First-principles data

MnRb₂Br₂Cl₂ (I4/mmm, #139), 1/1 superlattice by DFT-LDA (remark: not the ground state) → E_form -1.79 eV per atom
Ba3Sr3Sn2O2 (R-3m), 1 + 1 superlattice by BEEF-vdW → E_form -1.51 eV per atom
Cr3Cu (Pm-3n) by OFR2 (remark: doubtful: it includes the strain energy of another functional's geometry) → E_form 0.26 eV per atom
RuBC (Pmm2, #25), 1/1 superlattice by revTPSS (remark: doubtful: it includes the strain energy of another functional's geometry) → E_form 0.34 eV per atom
Ni₄Pt (I4/m, #87) by r²SCAN → E_form -0.07 eV per atom
epsilon-TaN (P-62m, #189) by SCAN+rVV10 (remark: doubtful: it includes the strain energy of another functional's geometry) → E_form -1.35 eV per atom; vs measured: TaN (hexagonal): formation enthalpy = -251 kJ/mol, or -1.3 eV/atom (298 K)
Mo₂BC₂ (Imm2, #44) by GGA-PBEsol → E_form 0.17 eV per atom
NaLiSc2S4 (P3m1), 3 + 3 superlattice by GGA-PBEsol → E_form -1.78 eV per atom
PbSnRh₁₀ (Cmmm, #65), 2/2 superlattice by r²SCAN → E_form -0.05 eV per atom
β-MoGe₂ (I4/mmm, #139) by optPBE-vdW → E_form -0.06 eV per atom
AuSc (Pmma, #51) by SevenNet-l3i5 (machine-learned potential) → E_form -0.81 eV per atom; vs measured: AuSc (Pm-3m): formation enthalpy = -152 kJ/mol
TiNbNi2Cu2 (P-3m1) by r²SCAN → E_form -0.12 eV per atom
PdHf (P4/nmm, #129) by PBEsol+SOC (remark: doubtful: it includes the strain energy of another functional's geometry) → E_form -0.63 eV per atom; vs measured: PdHf (Cmcm): formation enthalpy = -134.8 kJ/mol (high-temperature mixing calorimetry at 1400 K)
Cr₂NbTaC₂ (P3m1, #156) by PET-OMat-S (machine-learned potential) → E_form -0.25 eV per atom
AlV₄W (F-43m, #216) by r²SCAN → E_form 0.01 eV per atom
C15 Cr₂Hf by r²SCAN → E_form 0.10 eV per atom
InCrFBrCl (Pmm2), 2 + 2 superlattice by GGA-PBEsol → E_form -1.19 eV per atom
Cd2Hg2SeTe3 (P3m1), 2 + 2 superlattice by SCAN (remark: doubtful: it includes the strain energy of another functional's geometry) → E_form -0.36 eV per atom
Li₂Eu₂Te₂HF (P2₁/m, #11), 2/2 superlattice by mBEEF (remark: doubtful: it includes the strain energy of another functional's geometry) → E_form -1.77 eV per atom
Ir₃PuB₂ (P6/mmm, #191) by PET-OMat-S (machine-learned potential) → E_form -0.56 eV per atom
AlWNbTa (P4mm, #99), 3/3 superlattice by PET-MAD-S 1.6 (machine-learned potential) → E_form -0.14 eV per atom
PdPtGe (P4/nmm, #129) by r²SCAN → E_form -0.47 eV per atom
PtSr₃Ba₂ (Immm, #71) by r²SCAN → E_form -0.36 eV per atom
Pb₂AgMgLa₄ (P4/mmm, #123), 1/1 superlattice by GGA-PBEsol → E_form -0.41 eV per atom
Y2SnGe (Amm2), 1 + 1 superlattice by DFT-LDA (remark: doubtful: it includes the strain energy of another functional's geometry) → E_form -0.87 eV per atom
AuTa₃ (P4/mmm, #123) by GGA-PBEsol → E_form -0.06 eV per atom
Ir₂Ru₃Cu₃ (P-6m2, #187), 1/1 superlattice by vdW-DF-C09 (remark: doubtful: it includes the strain energy of another functional's geometry) → E_form 0.24 eV per atom
NbVC2 (P4/mmm), 1 + 1 superlattice by MS2 → E_form -0.43 eV per atom
Zn2Hg4TeSSe4 (Cm), 2 + 2 superlattice by PBEsol+D3 (remark: doubtful: it includes the strain energy of another functional's geometry) → E_form -0.25 eV per atom
AgLuTe₂ (P-3m1, #164) by r²SCAN → E_form -1.00 eV per atom
LaCaTeSe (P4/mmm, #123), 1/1 superlattice by PET-OMAD-S (machine-learned potential) → E_form -1.67 eV per atom
TaZn₂N₃ (Cmc2₁, #36) by DFT-LDA (remark: doubtful: it includes the strain energy of another functional's geometry) → E_form -0.97 eV per atom